First-principles data

In the lab, InTaO4 (P2/c) shows a volume of 11.98 Å³/atom (diffraction). HSEsol gives wolframite indium orthotantalate (P2/c, monoclinic) a V/N of 11.8 Å³ per atom.
In experiments on NaH3Se2O6 (P21/c), the optical gap is 4.95 eV (α, single crystal, 293 K, optical absorption edge). B3LYP gives sodium trihydrogen selenite (P21/c, monoclinic) a calculated electronic band gap of 6.20 eV.
When OsSe2 (Pa-3) is measured, the volume is 17.52 Å³/atom (diffraction). r²SCANh gives pyrite-type osmium diselenide a V/N of 17.6 Å³ per atom.
vdW-DF3-opt2 predicts that Ba2Cu3O4Cl2 (I4/mmm, tetragonal) has an E_form of -1.70 eV per atom.
When ZnGeAs2 (I-42d) is measured, the volume is 22.40 Å³/atom (diffraction). DFT (PBEsol) predicts that chalcopyrite ZnGeAs2 (I-42d) has a V/N of 22.4 Å³ per atom.
B3LYP gives α-trimagnesium diantimonide (on the r2SCAN+rVV10 structure) a calculated minimum direct energy gap of 2.25 eV.
In experiments on Na2B8O13 (P21/c), the volume is 10.47 Å³/atom (diffraction). HSEsol predicts that Na2B8O13 (P21/c) has a V/N of 10.5 Å³ per atom.
r²SCAN0 gives Bi3(TeO6)(BO3) (P63) (on the r2SCAN structure) a calculated minimum direct energy gap of 5.15 eV.
r²SCANh gives triclinic copper(II) tungstate (P-1, triclinic) (on the r2SCAN structure) a calculated minimum direct energy gap of 2.79 eV.
As measured, CdSe (F-43m) has a = 6.05 Å (β (cubic)). optB88-vdW predicts that cubic cadmium(II) selenide (F-43m, cubic) has a lattice parameter a of 6.172 Å.
rVV10 predicts that CsCl-type LuIr has a total magnetic moment per atom of 0.00 Bohr magnetons per atom.
When Tl2Hg3Te4 (C2/c) is measured, the volume is 31.42 Å³/atom (293 K, diffraction). r²SCAN0 gives Tl2Hg3Te4 (C2/c) a V/N of 34.1 Å³ per atom.
Measurements on SiB6 (Pnnm) find a band gap of 0.5 eV (approximate). r²SCANh gives SiB6 (Pm-3m) a calculated minimum direct energy gap of 1.20 eV.
When NaSb (P21/c) is measured, the formation enthalpy is -66.11 kJ/mol, or -0.3426 eV/atom (selected value of Hultgren et al.). r²SCAN+D3 predicts that NaSb (P21/c) has an E_form of -0.46 eV per atom.
Experimentally, PdSn2 (I41/acd) has a formation enthalpy of -150 kJ/mol (at 300 K, by direct drop calorimetry). DFT (PBEsol) gives PdSn2 (I41/acd, tetragonal) an E_form of -0.43 eV per atom.
BLYP predicts that europium (Im-3m, cubic) has a c33 of 16.6 GPa, a c44 of 16.0 GPa and a c66 of 16.0 GPa.